Calculated properties

Task: estimate the PET-OMat-S (machine-learned potential) result for trigonal CrMnP$_{2}$ [P-3m1, trigonal].
Answer: mean atomic volume 12.5 Å^3/atom

Task: estimate the HSE06 result for a sheet of WZrS3Se (on the lattice of WMoS3Se).
Answer: calculated band gap 0.00 eV

Task: estimate the revPBE+D3(BJ) result for wurtzite FH$_{4}$N.
Answer: polycrystalline shear modulus in the Voigt-Reuss-Hill approximation 4.90 GPa, Young's modulus (Voigt–Reuss–Hill average) 14.01 GPa, C11 41.64 GPa, C12 31.59 GPa and C13 27.73 GPa

Q: What does r²SCAN give for orthorhombic Co$_{5}$Ge$_{6}$HfNi [Cmm2, orthorhombic] (remark: doubtful: the run may have ended in a false, metastable or unconverged electronic or spin state)?
A: The mean atomic volume is 13.0 Å^3/atom.

Q: What does HSE06 give for tetragonal Ba$_{2}$O$_{6}$SnTi [P4/mmm, tetragonal] (uniaxially strained by +3% along [100])?
A: The calculated band gap is 2.95 eV.

Q: What does PBE+U give for cubic CaCr$_{3}$O$_{12}$Ti$_{4}$ [Im-3, cubic]?
A: The total magnetic moment per atom is 0.60 μB per atom.

Q: What does GGA-PBE give for orthorhombic BaCa$_{2}$P$_{2}$ [Cmc2$_{1}$, orthorhombic]?
A: The calculated minimum direct energy gap is 1.024 eV.

Q: What does GGA-PBE give for monoclinic C$_{4}$Ta$_{3}$W [C2/m, monoclinic] (-1.5% equibiaxial strain in (001))?
A: The density of states within about 0.2 eV of the Fermi energy is 0.302 states/eV per atom, the E$_{strained}$ − E$_{unstrained}$ is 12.05 meV/atom and the avg. in-plane stress (+ = tension) is -11.37 GPa.

Task: estimate the PBE+D3(BJ) result for cubic B$_{6}$Ba [Pm-3m, cubic] (-1.2% equibiaxial strain in (110)).
Answer: mean atomic volume 10.8 Å^3/atom
Experimentally, unstrained B6Ba (Pm-3m) has a volume of 11.11 Å³/atom (diffraction).

Task: estimate the PBE+D3(BJ) result for trigonal ordered Cd$_{0.5}$Zn$_{0.5}$S$_{0.75}$Se$_{0.25}$ [P3m1, trigonal].
Answer: calculated band gap 0.63 eV

Task: estimate the GGA-PBE result for CuAu-ordered Ga$_{0.5}$Al$_{0.5}$N.
Answer: calculated minimum direct energy gap 2.866 eV

Task: estimate the PET-MAD-S 1.6 (machine-learned potential) result for La2NP [R-3m] (-3% biaxial strain in the (0001) plane).
Answer: mean atomic volume 21.3 Å^3/atom

Task: estimate the MACE-MPA-0 (machine-learned potential) result for orthorhombic N$_{3}$NbTi$_{2}$ [Cmcm, orthorhombic].
Answer: bulk modulus K 267 GPa

Q: What does EAM (force field) give for tetragonal Al$_{2}$Au [I4/mcm, tetragonal]?
A: The mean atomic volume is 18.7 Å^3/atom.
As measured, Al2Au (Fm-3m) has a volume of 18.00 Å³/atom (diffraction).

Task: estimate the GGA-PBEsol result for half-Heusler BiNiY (-1.5% equibiaxial strain in (001)).
Answer: lowest zone-center optical phonon frequency (negative if imaginary) 151.2 cm⁻¹

Q: What does r²SCAN give for monoclinic ordered Hf$_{0.4}$Zr$_{0.6}$Se$_{2}$ [C2/m, monoclinic] (uniaxially strained by +1.5% along [010]) (remark: doubtful)?
A: The density of states within about 0.4 eV of the Fermi energy is 0.252 states/eV per atom.

Q: What does PBEsol+D3(BJ) give for trigonal CaP$_{2}$Zn$_{2}$ [P-3m1, trigonal] (-3% strain along the [0001] axis, no transverse cell relaxation)?
A: The calculated band gap is 0.52 eV.

Task: estimate the GGA-PBEsol result for trigonal CaO$_{2}$Zn [P3m1, trigonal] (-2% equibiaxial strain in (0001)).
Answer: lattice constant a 3.161 Å, length of lattice vector c 15.56 Å, density 5.086 g/cm3, average nearest-neighbour interatomic distance 2.218 Å, shortest O nearest-neighbour distance 2.173 Å and longest O–X distance (X = first-shell neighbor) 2.320 Å

Task: estimate the GGA-PBEsol result for tetragonal ordered Mg$_{0.4}$Zn$_{0.6}$O [I-4m2, tetragonal] (+1.5% strain along the [001] axis, no transverse cell relaxation).
Answer: calculated band gap 1.29 eV
When Mg0.4Zn0.6O (alloy, wurtzite, P63mc) is measured, the optical gap is 4.35 eV (film, 298 K, approximate, excitonic absorption edge, barrier layers, optical transmittance).

Task: estimate the LAK result for tetragonal BaO$_{3}$Pb [I4/mcm, tetragonal].
Answer: calculated band gap 0.17 eV

Q: What does GGA-PBEsol give for orthorhombic Ag$_{3}$InO$_{2}$ [Cmme, orthorhombic] (at 2 gigapascals)?
A: The density of states within about 0.4 eV of the Fermi energy is 0.176 states/eV per atom.

Q: What does WC give for rhombohedral ordered GeS$_{0.75}$Se$_{0.25}$ [R-3m, rhombohedral] (at 1.5 gigapascals)?
A: The mean atomic volume is 19.8 Å^3/atom.

Task: estimate the GGA-PBE result for orthorhombic FeMgO$_{2}$ [Pmmm, orthorhombic] (-0.5% equibiaxial strain in (001)).
Answer: calculated band gap 0.00 eV

Q: What does GGA-PBEsol give for orthorhombic O$_{6}$Si$_{2}$Sn [C222, orthorhombic] (at 2 gigapascals)?
A: The m$_{e}$* is 0.63 m0.

Task: estimate the r²SCAN result for a sheet of ordered Cd$_{0.5}$Hg$_{0.5}$Br$_{2}$ (uniaxial ΔL/L$_{0}$ = +3.2% along the in-plane direction orthogonal to a shortest lattice vector).
Answer: E$_{vac}$ − E$_{CBM}$ 4.83 eV

Q: What does GFN1-xTB (tight binding) give for In2Ga3AlP6 [Cm] (remark: without LO-TO splitting)?
A: The highest optical phonon frequency at Γ is 385 cm⁻¹.

Q: What does HSE06@PBE give for ZrGeSi2O8 [R3m]?
A: The calculated minimum direct energy gap is 5.683 eV.

Q: What does GGA-PBEsol give for CdZnSSe [P3m1] (-3% biaxial strain in the (0001) plane)?
A: The lattice strain perpendicular to the (0001) planes is 2.170 %.

Task: estimate the GGA-PBEsol result for Bi2FeAlO6 [P4/mmm] (remark: doubtful: it includes the strain energy of another functional's geometry).
Answer: ΔH$_{f}$ -1.65 eV atom⁻¹

Q: What does PET-OMat-S (machine-learned potential) give for tetragonal Ni$_{2}$TiW [P4/mmm, tetragonal] (remark: without LO-TO splitting)?
A: The highest optical phonon frequency at Γ is 238 cm⁻¹.

Task: estimate the MACE-MPA-0 (machine-learned potential) result for orthorhombic ordered Na$_{0.5}$Li$_{0.5}$TaO$_{3}$ [Cmmm, orthorhombic].
Answer: mean atomic volume 12.0 Å^3/atom

Q: What does GGA-PBE give for HfTaSi [Ima2]?
A: The ΔH$_{f}$ is -0.63 eV atom⁻¹.